According to DFT-LDA, Rb₃SbTe₃ [No. 160] (fixed Cs₃SbTe₃ cell) has a calculated band gap of 0.89 eV. At the GGA-PBEsol level, ordered Hf₀.₅Zr₀.₅Ni₂ [No. 216] shows a volume of 13.4 Å³/atom. According to r²SCAN, YZrP [No. 69] has a density of 5.603 g/cm³, a mean distance to the nearest neighbour of 2.874 Å and a mean distance from Zr to its 8 nearest neighbours of 2.848 Å. At the GGA-PBEsol level, MoSbAs [Cmc21] shows a bulk modulus of 134 GPa. At the GGA-PBEsol level, RuZn₆ [No. 225] shows a Poisson's ratio (Hill average) of 0.301, a longitudinal speed of sound in a polycrystal of 4.984 km/s, a transverse speed of sound in a polycrystal of 2.661 km/s and an elastic Debye temperature of 361.4 K. According to r²SCAN, SrRh₂Sn₂ [No. 139] has a volume of 22.7 Å³/atom. According to BEEF-vdW, SrInGa [No. 156] has a volume of 30.5 Å³/atom. At the AM05 level, Si₄CGe₃ [No. 38] (P = 6 GPa) shows a density of states within about 0.2 eV of the Fermi level of 0.080 states/eV per atom. At the HSEsol level, ordered Cs₀.₅Rb₁.₅S [No. 115] shows a volume of 39.0 Å³/atom. At the r²SCAN level, TaIr2Cu [P4/mmm] shows a resistivity times mean free path, ρλ (in the basal plane) of 25.48 10⁻¹⁶ Ω m² and a resistivity times mean free path, ρλ (along c) of 29.05 10⁻¹⁶ Ω m². According to LAK, YTiIrZn [F-43m] (on the lattice of YScIrZn) has a density of states within about 0.2 eV of the Fermi level of 0.609 states/eV per atom and a mean Fermi velocity of 2.777 10⁵ m/s. At the r²SCAN level, ordered Sn₀.₅Ge₀.₅S₀.₇₅Se₀.₂₅ [No. 8] ((001) biaxial strain, ε = -1%) (remark: doubtful: it relaxed to a cell whose proportions differ from the given one's by over 8%) shows a volume of 24.0 Å³/atom. At the GGA-PBEsol level, Mn2OsSi [Pmmm] (+2.4% biaxial strain in the (100) plane) (remark: doubtful) shows a lattice constant a of 2.834 Å, a lattice constant b of 4.119 Å, a lattice constant c of 4.205 Å, a density of 11.10 g/cm³, a mean distance to the nearest neighbour of 2.500 Å and a shortest distance from Os to its first shell of neighbours of 2.500 Å. According to PET-OMat-S+D3(BJ) (machine-learned potential), Zr₂Sn₂PtS₁₀ [No. 164] has an energy of formation of -0.98 eV/atom. According to GFN1-xTB (tight binding), WSe₃ (tungsten triselenide) [No. 204] (remark: without LO-TO splitting) has a top optical phonon of 277 cm-1. According to r²SCAN, TiWGe [No. 107] has a calculated band gap of 0.00 eV. At the GGA-PBEsol level, MgZn₅S₃Se₃ [No. 156] shows a bulk modulus of 67 GPa. According to HSE, orthorhombic tridymite (silica) [No. 20] ((100) biaxial strain, ε = -1%) has a volume of 15.1 Å³/atom. Experimentally, unstrained SiO2 (C2221) has a volume of 15.08 Å³/atom (diffraction). According to MACE-MPA-0+D3(BJ) (machine-learned potential), ScBi3Se4Te2 [Cm] has a lowest optical phonon at the zone centre (negative if imaginary) of 38.81 cm⁻¹. At the r2SCAN+D3(BJ) level, CsNaZnS₂ [No. 15] (remark: doubtful: it includes the strain energy of another functional's geometry) shows an energy of formation of -1.29 eV/atom. According to GGA-PBEsol, Ca₂ZnNAs [No. 11] has a hole mass (harmonic mean over directions) of 0.201 m_e, a shear modulus (Hill average) of 40.37 GPa, a Young's modulus (Hill average) of 100.2 GPa, a Poisson's ratio (Hill average) of 0.241 and a longitudinal speed of sound in a polycrystal of 5.384 km/s. At the DFT-LDA level, TiPd₅Sb [No. 123] shows a volume of 16.0 Å³/atom. At the rev-vdW-DF2 level, LaNiCuGa [No. 160] (remark: doubtful: it includes the strain energy of another functional's geometry) shows an energy of formation of -0.43 eV/atom. At the MS0 level, NaRhF₆ [No. 148] ((0001) biaxial strain, ε = -1.6%) shows a density of states within about 0.2 eV of the Fermi level of 0.619 states/eV per atom, a spin polarisation near the Fermi level of -100 % and a largest spin moment on one atom of 1.198 μB.